First-principles data

crystal & symmetry & case & method & volume [Å³ per atom] & observed \\
\hline
thiospinel Ti2CuS4 & - & -1% (001) biaxial strain & LDA & 16.6 & unstrained Ti2CuS4 (Fd-3m): volume = 17.89 Å³/atom (293 K, diffraction) \\
rhombohedral MgSc2NbO6 (magnesium scandium niobium oxide) & R32, No. 155 & - & SevenNet-l3i5 (machine-learned potential) & 12.2 & - \\
tetragonal HfZr3S8 (hafnium zirconium sulfide) & P-42m, No. 111 & at a pressure of 3 GPa & GFN1-xTB (tight binding) & 19.9 & - \\
4H-elemental silver & - & +1.2% (0001) biaxial strain & PBEsol & 16.9 & unstrained Ag (P63/mmc): volume = 18.04 Å³/atom (diffraction) \\
monoclinic PtRuGeSi & P21, No. 4 & - & PET-OMat-S (machine-learned potential) & 14.4 & - \\
Ca2SnPBr3 & P4/mmm & -0.75% uniaxial strain along [100] & r2SCAN & 29.4 & - \\
rhombohedral InGa5N6 (indium gallium nitride) & R3, No. 146 & -0.8% (11-20) biaxial strain & PBE & 12.3 & - \\
orthorhombic intermetallic CoCuSn8 & C222, No. 21 & - & MACE-MPA-0 (machine-learned potential) & 23.5 & - \\
GeSi2O6 & C222 & +1.5% biaxial strain in the (001) plane & PBE & 15.0 & - \\
tetragonal Pd3Ni3Mn2N2 (palladium nickel manganese nitride) & P4mm, No. 99 & - & PBE & 12.7 & - \\
trigonal Ru2Mo2CN3 & P3m1, No. 156 & - & PBE & 10.5 & - \\
orthorhombic HgGeSe2 & Pmn21, No. 31 & -1.2% (001) biaxial strain & PBEsol & 23.0 & - \\
PdNi3Si4 & Pm & -3% biaxial strain in the (001) plane & PBEsol & 12.2 & - \\
InTi2C MAX phase & - & +1.5% (11-20) biaxial strain & PBEsol & 15.0 & - \\
tetragonal In5N2Sb3 & I-4m2, No. 119 & +1.6% (001) biaxial strain & PBE & 27.1 & - \\
hexagonal CsTaS3 (cesium tantalum sulfide) & P63mc, No. 186 & -2% (0001) biaxial strain & PBEsol & 26.0 & - \\
tetragonal intermetallic TaCuCoAl & P4mm, No. 99 & - & r2SCAN & 13.1 & - \\
orthorhombic lanthanum scandium oxide & Pnma, No. 62 & +1.2% (001) biaxial strain & PBE & 13.7 & unstrained LaScO3 (Pnma): volume = 13.31 Å³/atom (diffraction) \\
tetragonal In5P4As & I-4m2, No. 119 & +1.5% (001) biaxial strain & PET-MAD-S 1.6+D3(BJ) (machine-learned potential) & 26.2 & - \\
MgZn3O4 & P3m1 & -3% uniaxial strain along [0001] & PBE & 12.2 & - \\
monoclinic Co2Mn5VO12 (cobalt manganese vanadium oxide) & C2/m, No. 12 & - & PBE+U & 10.2 & - \\
rhombohedral Ti5Al2C3 (titanium aluminum carbide) & R-3m, No. 166 & +2% (0001) biaxial strain & LDA & 13.0 & - \\
orthorhombic TiMnO2Br2 & Pmm2, No. 25 & - & rev-vdW-DF2 & 18.7 & - \\
CdHgTe2 & Cm & Cm order with 39% unlike pairs & PBEsol & 34.3 & - \\